First-principles data

Zn2Ge2As3P [C2] by HSE06 → theoretical band gap 1.30 eV
U8VMo2Tc [Imm2], (012) surface by r2SCAN+rVV10 → surface energy 2.56 J/m²
GaRhMo₃O₈ [#9] by r2SCAN+U → V/N 11.6 Å³/atom
Si₃As₄O₁₂ [#220] by r2SCAN+rVV10 → magnetic moment 0.00 μ_B/atom
YMgO [Cmce] by r²SCAN → ΔEf -2.13 eV per atom
Ta₃O₅F₄ [#4] by r²SCAN → magnetic moment 0.00 μ_B/atom
Mg₂SbN [#194], temperature: 300 by PET-OMat, anharmonic (SCPH), static frequency at 300 K, on a structure that the potential relaxed and DFT didn't → static ω(Γ) of the lowest optical branch at T = 300 K (SCPH, MLIP) 30 cm^-1
BeSi₂B₂ [#62] by r²SCAN → V/N 10.6 Å³/atom
Mg5Al16O3 [I4/mmm] by PBEsol → ΔEf -0.63 eV per atom
MgGaVO₅H₂ [#12], temperature: 300 by Boltzmann equation in PET-OMat, on a structure that the potential relaxed and DFT didn't → MLIP-BTE ⟨κ_lat⟩ at 300 K 8.21 W/m·K, maximum directional lattice thermal conductivity κ_lat at T = 300 K (BTE with MLIP force constants) 14.77 W/m·K, smallest principal value of the MLIP-based BTE lattice thermal conductivity tensor at 300 K 3.87 W/m·K, κL anisotropy (max/min) at 300 K from the phonon BTE with an ML potential 3.82, average lattice thermal conductivity without isotope scattering at 300 K from the Boltzmann transport equation with a machine-learned interatomic potential 8.27 W/m·K, average phonon linewidth-to-frequency ratio at 300 K from the Boltzmann transport equation with a machine-learned interatomic potential 4.59 %
epsilon-VO(PO₄) [#9] by r²SCAN → V/N 11.7 Å³/atom; vs expt.: VO(PO4) (Pnma): volume = 11.87 Å³/atom (diffraction)
PaMnC₂ [#129] by r²SCAN → theoretical band gap 0.00 eV